Calculated properties

LaYRu₂Co₂B₄ (space group C222) (+0.75% axial strain in the [100] direction) was studied in BEEF-vdW, where its density of electronic states g(E) within roughly 0.2 eV on either side of the Fermi level equals 0.288 states/eV per atom, its energy relative to the unstrained structure equals 0.615 meV/atom and its uniaxial stress (+ tensile, − compressive) equals 2.088 GPa. As2SSe2 (space group C2/m) was studied in MACE-MPA-0+D3(BJ) (machine-learned potential), where its ΔEf equals -0.15 eV atom⁻¹. NbCdGa₂ (space group P4/mmm) (lattice fixed to that of HfCdGa₂) was studied in MS-PBEl, where its density of electronic states g(E) within roughly 0.2 eV on either side of the Fermi level equals 0.580 states/eV per atom and its Fermi velocity averaged over the Fermi surface equals 4.718 10⁵ m/s. cubic SrFeO₃ (+3% equibiaxial strain in (110), other strain components zero) was studied in r2SCAN+rVV10, where its net magnetization equals 0.80 μB/atom. In the lab, unstrained SrFeO3 (Pm-3m) shows a saturation moment per atom of 0.7 μB (in a saturating field, 4 K, pulsed-field magnetization along [111]). NbRuCu (space group I4mm) was studied in GGA-PBEsol, where its bulk resistivity at room temperature equals 69.2 uOhm cm. Within r2SCAN+D3(BJ)-ATM, Tl₃BO₃ (space group P6₃/m) is found to have a ⟨ε∞⟩ of 5.449 and an isotropically averaged refractive index n(λ → ∞) of 2.334. Within GGA-PBEsol, ordered Sn₀.₂₅Ge₀.₂₅Si₀.₅O₂ (space group Cmm2) is found to have a calculated min. direct gap of 2.393 eV. Ag₄In (space group C2/m) was studied in GGA-PBEsol, where its density of electronic states g(E) within roughly 0.2 eV on either side of the Fermi level equals 0.281 states/eV per atom, its G_Hill equals 25.17 GPa, its VRH Young's modulus equals 70.06 GPa, its directionally averaged bare plasma frequency equals 8.249 eV, its orientation-averaged ρλ product equals 9.497 10⁻¹⁶ Ω m² and its Poisson's ratio (Voigt–Reuss–Hill average) equals 0.392. Within HSE, V₃N₂ (space group R-3c) is found to have a lowest zone-center optical phonon frequency (negative if imaginary) of 203.9 cm-1. V₃Mo₂ (space group Fmmm) was studied in r²SCAN, where its a equals 4.319 Å, its lattice parameter b equals 4.306 Å, its c equals 15.14 Å, its theoretical density equals 8.130 g/cm3, its mean nearest-neighbour distance equals 2.623 Å and its average bond length from Mo to its 8 closest atoms equals 2.634 Å. Nb6RhPt (space group Pm-3) was studied in PET-OMAD-S (machine-learned potential), where its ΔEf equals -0.35 eV atom⁻¹. Sn2SiGe2 (space group R3m) (at 6 GPa) was studied in PET-OMat-S (machine-learned potential), where its average volume per atom equals 25.3 Å³/atom.